DFT results

the (100) HfNbNO₃ surface in P2₁, no. 4 (d_slab = 9.9 Å) was studied in PBE0@PBE, where its conduction band minimum below the vacuum level equals 3.45 eV.

the (001) Co₂NiSi₆ surface in Immm, no. 71 (d_slab = 22.5 Å) was studied in MACE-MPA-0 (machine-learned potential), where its E_surf equals 1.52 J m-2.

Pb replacing Ge in ThNi₂Ge₂ in I4/mmm, no. 139 (+0.75% biaxial strain in the (001) plane (indexed on the ordered cell), 1 in 10) was studied in rev-vdW-DF2, where its density of states within about 0.4 eV of the Fermi energy equals 0.592 states/eV per atom.

Within SevenNet-0 (machine-learned potential), Mg₂TiGeO₆ in R3, no. 146 is found to have a compression modulus of 160 GPa.

In₄Sb₃N in P4̄3m, no. 215 was studied in r2SCAN meta-GGA, where its ΔEf equals 0.00 eV atom⁻¹.

Within RPBE, a neutral vacant N site (next to 3 Si) in ordered Ge₁.₅Si₁.₅N₄ in P6̄, no. 174 (supercell of 28 atoms) is found to have a maximum spin magnetic moment on a single atom of 0.049 μB.

Within HSE06 hybrid DFT, ordered PbS₀.₅Se₀.₅ in R3̄m, no. 166 is found to have a calculated maximum bandgap in the neighbourhood of the Fermi energy of 0.849 eV and a calculated highest occupied to lowest unoccupied eigenvalue gap of 0.849 eV. When PbS0.5Se0.5 (alloy, Fm-3m) is measured, the band gap is 0.33 eV (300 K).

Within r2SCAN meta-GGA, the (112̄0) wurtzite CdTe surface (d_slab = 11.6 Å) is found to have a conduction band minimum below the vacuum level of 3.82 eV. In experiments on CdTe (zinc blende, F-43m), the electron affinity is 4.28 eV (300 K).

Cl replacing S (next to 3 Cd and 1 Zn) in ordered Mg₀.₂₅Cd₀.₅Zn₀.₂₅S in Pm, no. 6 (doped with 6.25% chlorine) was studied in r2SCAN meta-GGA, where its length of lattice vector a equals 6.695 Å, its b equals 4.037 Å, its cell length c equals 6.992 Å, its average distance from the dopant site to its 4 nearest neighbors equals 2.680 Å and its ΔV_atom/V_atom equals 1.782 %.

Within r2SCAN meta-GGA, cubic YSn₃ is found to have a length of lattice vector a of 4.697 Å, a theoretical density of 7.131 g/cm³, an average nearest-neighbour interatomic distance of 3.321 Å and a shortest nearest-neighbor distance of 3.321 Å. Experimentally, it has a = 4.667 Å (experimental value quoted from Kawashima et al.).

α-LiAlO₂ was studied in PBE0@PBE, where its calculated band gap Eg equals 8.73 eV.

the (110) α-ThSi2-type SrSi₂ surface (d_slab = 7.9 Å) was studied in DFT (PBE), where its average nearest-neighbour interatomic distance equals 2.611 Å, its film thickness measured between the outermost atomic centers equals 6.344 Å and its shortest nearest-neighbor distance equals 2.307 Å.